Calculated properties

crystal; space group; case; measured; method; remark; calculated bandgap energy [eV]
Ge2Si5C; I-4, tetragonal; -; -; SCAN; -; 0.48
eta2-AlCu (100) surface; C2/m, monoclinic; 8.9 Å thin film; bulk AlCu (C2/m): band gap = 0 eV (metallic, no gap); r²SCAN; -; 0.00
Ag4BrCl3; Pm-3m, cubic; -; -; B3LYP; -; 2.46
As2Sb2Se3Te3; Cm, monoclinic; -; -; HSE; doubtful: the step to a band edge, which was taken from another method's bands, may not hold here; 0.38
hexagonal diamond Si (10-10) surface; P6_3/mmc, hexagonal; H-passivated thin film, t = 6.6 Å; bulk Si (4-layer polytype, P63/mmc): band gap = 1.2 eV (optical transmission); HSEsol; -; 1.72
PdNi3Ge2Si2; Pm, monoclinic; -; -; GGA-PBE; -; 0.00
CdI2-type HfSe2; -; two-dimensional (2D) nanosheet, 3L; bulk HfSe2 (1T octahedral layered, P-3m1): band gap = 1.13 eV; DFT-LDA; -; 0.32
Li4GeS2O2; Cmcm, orthorhombic; -; -; HSE06@PBE; -; 3.00
Ni2GeSi; Pmn2_1, orthorhombic; -; -; RPBE; -; 0.00
TiCoNi2Al2 (010) surface; Amm2, orthorhombic; 6.2 Å thin film; -; DFT-LDA; -; 0.00
geikielite (MgTiO3); -; -; band gap = 3.7 eV (298 K); vdW-DF-cx; -; 3.55
YScAlN3 (11-20) surface; P3m1, trigonal; 6.4 Å thin film; -; DFT-LDA; -; 1.31